Simulation summary

Crystal	Space group	System	Theory	Remark	Result	measured
UCo3Si2	P6/mmm	-	the learned potential PET-OMATPES, at its own relaxed structure and not DFT's	-	mean atomic volume of the MLFF-optimized structure 13.48 A^3/atom; ML-potential energy of formation for structures optimised with the same potential -0.465 eV per atom; formation energy with respect to competing phases, with relaxations and energies from the same ML interatomic potential 69 meV per atom	-
CoNi3Si8(111) surface	Pm-3m	no spin	DFT-r2SCAN	-	surface energy per unit area 1.30 J/m²	-
Cs3NaW2S8	P-3m1	-	HSE06+D3	-	ΔH_f -1.02 eV per atom	-
HgCd3O4	Pmn21	-	DFT-r2SCAN	-	ΔH_f -0.94 eV per atom	-
KBiO2	C2/c	-	DFT-HSE06	-	V/N 19.7 A^3/atom	volume = 18.92 Å³/atom (diffraction)
LiCu15B16OSe31	P1	-	r2SCANh	-	magnetic moment per atom 0.00 μ_B/atom	-
TlGa2(BO3)3	P-62c	-	r2SCAN+rVV10	-	DOS effective mass of electrons m_de 0.84 m_0; valence-band DOS effective mass 10.61 m_0; smallest splitting between the lowest and next conduction bands near the conduction band minimum 0.00 eV; m*_e along the lightest axis 0.55 m_0; m*_e along the heaviest axis 2.51 m_0; splitting between the spin-up and spin-down conduction band minima 0.00 eV	-
YNi3Cu2	P6/mmm	-	DFT-r2SCAN	-	modulus of rigidity (G) 68 GPa; Young's modulus E 176 GPa	-
ordered Mg0.5Hg0.5Te	R-3m	-	r2SCAN+rVV10	-	V/N 27.2 A^3/atom	-
PdTe3(01-12) surface	P-3m1	-	r2SCAN+rVV10	perhaps lowered by a distortion	surface energy per unit area 0.47 J/m²	-
Ba2TeS	R-3m	-	the study of doping limits (r2SCAN, against HSE06's band edges)	-	p-type Fermi level limit above E_v -0.24 eV; n-type doping limit below the conduction band minimum -1.46 eV; max(n-type doping limit below CBM, p-type doping limit above VBM) -0.24 eV	-
CrRe3N2	Amm2	neutral N vacancy, N-rich	DFT-r2SCAN	-	ΔE_f 1.83 eV	-
Cu(NO3)2	R-3	(21-31) surface	r2SCAN+U+rVV10	may be polar	surface energy per unit area 0.39 J/m²	-
Tb2MgNi9Zn3B3	R-3m	interstitial C atom (C(i))	DFT-r2SCAN	in a cell of 36 atoms	interstitial carbon binding energy -2.35 eV; ΔV_rel(C_i) 9.4 Å3	-
CsCl-type PdIn	-	-	DFT (LDA)	-	magnetic moment per atom 0.00 μ_B/atom	-
Sr15Ti16N32	P4mm	-	DFT-PBEsol	-	calculated density 4.61 g/cc; formation energy ΔE_cp relative to the most competing phases 59 meV per atom; density of states at the Fermi level 0.27 per eV per atom	-